Nb₈C₃N₅ (space group Amm2), +0.75% uniaxial strain parallel to [010] | LDA | DOS near E_F (about ±0.4 eV): 0.421 states/eV per atom
VBaF₇ (space group P2₁/m) | r2SCAN | net spin moment: 0.00 μB/atom
NaSbOSe (space group R3m) | PBE+U | effective mass of electrons: 0.31 m_0
FeMnVTi (space group P4mm), at p = 10 GPa | LDA | mean Fermi velocity ⟨v_F⟩: 3.568 10⁵ m/s
ReWS₂Se₂ (space group P6̄m2), (0001) in-plane biaxial strain of +2.25% | LDA | DOS near E_F (about ±0.2 eV): 0.622 states/eV per atom
CsCl-type RuV | LDA | bulk modulus K: 291 GPa
AlYO₃ (space group R3̄), (0001) in-plane biaxial strain of +1% | HSE06@PBE | calculated energy gap: 6.51 eV
SnCoCu₂S₄ (space group Fmm2), (001) in-plane biaxial strain of +1% | SCAN | net spin moment: 0.00 μB/atom
AlIn₂Sc₄N₇ (space group R3m) | PBE | atomic volume: 11.5 A^3/atom
ordered Zr₀.₅Ti₀.₅O₂ (space group P4̄m2) | GW (G0W0@LDA) | calculated lowest direct bandgap: 4.081 eV; vs observed: Zr0.5Ti0.5O2 (alloy, Pbcn): band gap = 3.65 eV (diffuse reflectance at room temperature)
ordered In₀.₅GaAl₀.₅O₃ (space group Cm) | r2SCAN | reciprocal of the direction-averaged inverse hole effective mass: 2.763 m_0
ordered Ge₀.₅Si₀.₅S₂ (space group I4̄), +3% [001] uniaxial strain, lateral dimensions fixed | PET-OMat-S (machine-learned potential) | lowest zone-center optical phonon frequency (negative if imaginary): 93.04 cm⁻¹
GeBiSb₃Te₇ (space group P3m1), (0001) in-plane biaxial strain of -1.5% | rev-vdW-DF2 (remark: doubtful: the gap is so narrow that the bands may be inverted) | reciprocal of the direction-averaged inverse hole effective mass: 0.044 m_0
Hg2SSe (space group P-4m2), +1% uniaxial strain along [001] | r2SCAN | atomic volume: 27.9 A^3/atom
Ir₄Eu₂Mg₁₇ (space group I4̄2m) | PBE+U | maximum local spin moment: 6.750 μ_B
WCo2 (space group I4/mmm) | PET-OMat-S (machine-learned potential) | atomic volume: 12.5 A^3/atom
MnPtNi2 (space group Pmmm), -1% uniaxial strain along [001] | PBE | longest center-to-vertex distance in the Mn coordination polyhedron: 2.697 Å | mean transverse strain ε_trans: 0.319 %
ordered GaSe₀.₅S₀.₅, two-dimensional structure, isotropic in-plane strain of -2% | PBEsol (remark: doubtful) | IP: 6.02 eV
Zr10CrSb5 (space group I422), +2% uniaxial strain along [110] | PBE+SOC | DOS near E_F (about ±0.4 eV): 0.841 states/eV per atom
Mo₆Ti (space group Fmmm) | LDA | DOS near E_F (about ±0.2 eV): 0.711 states/eV per atom
ordered Si₀.₅Ge₀.₂₅Sn₀.₂₅ (space group Pmma), -0.8% uniaxial strain parallel to [100] | SCAN | DOS near E_F (about ±0.2 eV): 0.108 states/eV per atom
Bi₂PbTe₄ (space group I4̄m2) | MACE-MPA-0 (machine-learned potential) | atomic volume: 36.7 A^3/atom
trigonal Te (space group P3₁21) | LDA | elastic constant C44: 48.35 GPa | ν (Hill average): 0.243 | longitudinal wave velocity of the polycrystalline aggregate: 3.316 km s⁻¹ | polycrystalline transverse sound velocity: 1.933 km s⁻¹ | Debye temperature from elastic constants: 200.8 K; vs observed: C44 = 32.7 GPa (trigonal, single crystal, 298 K), Poisson's ratio = 0.33 (hexagonal), longitudinal speed of sound = 2610 m/s, or 2.61 km/s (hexagonal, 293 K), transverse speed of sound = 1.41 km/s (polycrystal, 98% dense, ultrasonic pulse-echo), Debye temperature = 153 K (low temperature limit)
Pt₂ThSi₂ (space group I4/mmm), (100) in-plane biaxial strain of -3.6% | LAK | calculated energy gap: 0.00 eV